Bh-ordered CoPt, at 2 GPa by MEAM (force field) => V/N 13.5 Å3/atom; vs measured: CoPt (P4/mmm) at ambient pressure: volume = 13.34 Å³/atom (diffraction)
tetragonal Sr2CoAu2O6 (I4/mmm) by DFT-r2SCAN => calculated gap between occupied and unoccupied bands at the sampled k-points (may overestimate the band gap, reported as 0 below 0.1 eV) 0.00 eV
SrSn3 (Pm-3m) by SevenNet-l3i5 (machine-learned potential) (remark: without LO-TO splitting) => highest phonon wavenumber at q = 0 (without LO–TO splitting) 126 cm^-1
cubic NbN by DFT (LDA) => compression modulus 346 GPa; vs measured: bulk modulus = 348 GPa
ilmenite-type MgSiO3 by SevenNet-0 (machine-learned potential) => E_form -2.73 eV/atom; vs measured: formation enthalpy = -1490 kJ/mol, or -3.0875 eV/atom (ilmenite, 298 K)
rhombohedral ordered Mg0.5Zn0.5Te (R-3m) by DFT-r2SCAN => V/N 25.0 Å3/atom
MgGeI4, ultrathin sheet, on the lattice of CdGeI4 by PW91 => IP 5.88 eV
Sb2Te3, ultrathin sheet, +1.6% uniaxial strain along a shortest lattice vector by HSE06@PBE => calculated band-gap energy 0.96 eV
tetragonal BaCaSn2O6 (P4/mmm) by rigid-ion Morse (force field) => V/N 13.5 Å3/atom
CPb3 (P-4m2) by DFT-PBE => E_form 0.83 eV/atom
Sn2GeSiO8 (Cmmm), -0.5% biaxial strain in the (010) plane by DFT-PBEsol => total energy per atom referenced to zero strain 1.260 meV/atom, half-trace of the in-plane stress tensor (compression negative) -3.445 GPa
low cristobalite (SiO2) by r2SCAN+rVV10 => lowest zone-center optical phonon frequency (negative if imaginary) 65.32 cm^-1
CsGaF4 (I-4m2) by DFT-PBE (remark: doubtful) => unit cell dimension c 4.194 Å
tetragonal SnCdO2 (P4mm), on the lattice of SnZnO2 by optB88-vdW => CBM effective mass 0.38 mₑ
monoclinic HfZr2O6 (C2) by TPSS (remark: doubtful) => hole eff. mass (directional harmonic avg.) 2.181 mₑ
monoclinic Mg10GaBi (C2) by DFT-PBE => E_form -0.04 eV/atom
hexagonal ordered InSe0.5S0.5 (P-6m2), +0.8% biaxial strain in the (0001) plane by PBE+D3(BJ) => calculated E_g^dir 0.390 eV
μ-Nb6Fe7 (R-3m), +2% biaxial strain in the (0001) plane by SevenNet-l3i5 (machine-learned potential) => total energy per atom referenced to zero strain 8.986 meV/atom, half-trace of the in-plane stress tensor (compression negative) 4.923 GPa
tetragonal RuNi (P4/mmm) by WC => V/N 12.0 Å3/atom
tetragonal Fe2Co3Ni3 (P4mm), +0.5% uniaxial strain along [001] by DFT-PBEsol => V/N 10.6 Å3/atom
Ba2SrTi3O9 (Amm2), +2.4% biaxial strain in the (001) plane by MACE-MPA-0+D3(BJ) (machine-learned potential) => V/N 13.2 Å3/atom
InGa3Se4 (P3m1) by PET-OMAD-S+D3(BJ) (machine-learned potential) => Voigt–Reuss–Hill shear modulus 21.89 GPa, VRH Young's modulus 54.80 GPa, C11 88.78 GPa, C12 28.53 GPa, C13 14.71 GPa, C33 52.95 GPa
orthorhombic Li5FeF8 (Cmmm) by PBE+U => net magnetic moment μ 0.36 μ_B/atom
orthorhombic Ge5Si (Imm2) by HSE06@PBE => calculated E_g^dir 1.129 eV